Calculated properties

Calculations on As1 Br1 Hg1 Pb1 (R3m) with PET-OMAD-S (machine-learned potential) yield a volume per atom of 35.1 Å³ per atom.

Calculations on Li4MnF7 (F-43m) with DFT (PBE) (remark: doubtful) yield a DOS near EF (about ±0.4 eV) of 0.222 states/eV per atom and a spin polarization near EF of 100 %.

With DFT-LDA, we obtain for Ga3 In1 S1 Se3 (P3m1) ((0001)-plane biaxial strain: +1.2%) an electron effective mass m* of 0.07 m0.

With DFT-LDA, we obtain for Mo1 S2 Te2 V1 (P-6m2) (fixed WMoS2Te2 cell) a net magnetization of 0.00 μB per atom.

Calculations on Mg1 S1 Se4 Zn4 (Imm2) with DFT (PBEsol) yield a formation enthalpy of -0.80 eV/atom.

Calculations on Co1 Mo2 Ni1 Si2 (R-3m) with DFT (PBEsol) yield a formation enthalpy of 0.04 eV/atom.

Calculations on Ge3 Ir6 Si3 Zr1 (P-6m2) with DFT (PBEsol) yield a formation enthalpy of -0.39 eV/atom.

With DFT-LDA, we obtain for Co1 Ni1 Pd1 Pt1 (Pmmm) a DOS near EF (about ±0.2 eV) of 1.554 states/eV per atom, an average electron speed at the Fermi level of 2.534 10⁵ m/s, a spin polarization near EF of -69.87 % and a largest on-site spin moment of 1.878 μ_B.

With DFT (PBEsol), we obtain for cubic perovskite CsCaF3 (Pm-3m) a volume per atom of 18.1 Å³ per atom.

With DFT-LDA, we obtain for Mg1 N4 Si2 Zn1 (P21) (uniaxial strain ∥ [001]: -4.5%) (remark: doubtful) a harmonic mean of the directional hole effective masses of 1.362 m0.

Calculations on zinc-blende SiGe (F-43m) with PET-OMat-S (machine-learned potential) yield a volume per atom of 22.0 Å³ per atom.

With DFT (PBE), we obtain for Co1 Mn1 Ni1 Pd1 (Pmm2) ((001)-plane biaxial strain: -1%) an a-axis lattice constant of 2.655 angstrom, a b of 3.570 angstrom, a cell parameter along the c axis of 5.348 angstrom, a crystal density of 9.139 g/cc, a mean nearest-neighbor separation of 2.501 angstrom and a shortest Pd nearest-neighbour distance of 2.589 angstrom.

With DFT (PBE), we obtain for Fe1 Pt6 Si1 (P4/mmm) a net magnetization of 0.00 μB per atom.

Calculations on Fe5Pt3Ni2 (P4/mmm) (-3% biaxial strain in the (100) plane) with SevenNet-0 (machine-learned potential) yield a volume per atom of 12.6 Å³ per atom.

With DFT (PBE), we obtain for Ni5 Sn5 V4 Zr1 (R3m) a volume per atom of 17.3 Å³ per atom.

Calculations on rock-salt MgTe (relaxed from the rocksalt structure) with DFT (PBEsol) yield a volume per atom of 25.8 Å³ per atom. In experiments on MgTe (P63mc), the volume is 33.00 Å³/atom (diffraction).

Calculations on Mo1 S4 W1 (P-6m2) (uniaxial strain ∥ [0001]: +2.4%) with DFT-LDA yield a volume per atom of 17.4 Å³ per atom.

With r2SCAN meta-GGA, we obtain for Bi1 Cu1 H4 O4 (P2/m) (remark: doubtful: it includes the strain energy of another functional's geometry) a formation enthalpy of -0.86 eV/atom.

With DFT (PBEsol), we obtain for Ge1 O4 Sn1 (Cmmm) (fixed TiGeO4 cell) a mean nearest-neighbor separation of 1.878 angstrom and a mean Sn-site bond distance (CN = 6) of 1.997 angstrom.

Calculations on Au1 Pd1 Sn8 (C222) ((001)-plane biaxial strain: +1.5%) with DFT (PBE) yield a maximum first-shell bond length around gold of 2.951 angstrom and an εzz (z normal to the (001) plane) of -1.374 %.

Calculations on CoCuAl5 (Cm) (-1.2% uniaxial strain along [010]) with DFT-LDA yield a volume per atom of 13.6 Å³ per atom.

Calculations on zinc-blende GaN (F-43m) with PET-OMAD-S (machine-learned potential) yield a calculated Vickers hardness (empirical relation) of 15.12 GPa, a polycrystalline longitudinal sound velocity of 7.159 km/s, a polycrystalline shear wave velocity of 4.049 km/s and an elastic Debye temperature θD of 596.0 K. In the lab, GaN (F-43m) shows a Knoop hardness of 1830 kgf/mm² (zincblende). In the lab, GaN (P63mc) shows a transverse speed of sound of 4.44 km/s (from the single-crystal elastic constants) and a Debye temperature of 600 K (298 K). In the lab, GaN (wurtzite, P63mc) shows a longitudinal speed of sound of 8 km/s.

With DFT (PBEsol), we obtain for C5 Hf3 Zr2 (R-3m) (uniaxial strain ∥ [0001]: -1%) an average lateral strain of 0.228 %.

Calculations on Cl2 O2 W1 (Pmc21) (uniaxial strain ∥ [100]: -1%) with rev-vdW-DF2 yield an a-axis lattice constant of 7.922 angstrom, a b of 3.871 angstrom, a cell parameter along the c axis of 7.667 angstrom, a crystal density of 4.051 g/cc, a mean nearest-neighbor separation of 1.996 angstrom and a shortest W nearest-neighbour distance of 1.785 angstrom. In the lab, unstrained Cl2 O2 W1 (phase not stated) shows a density of 4.67 g/cm³.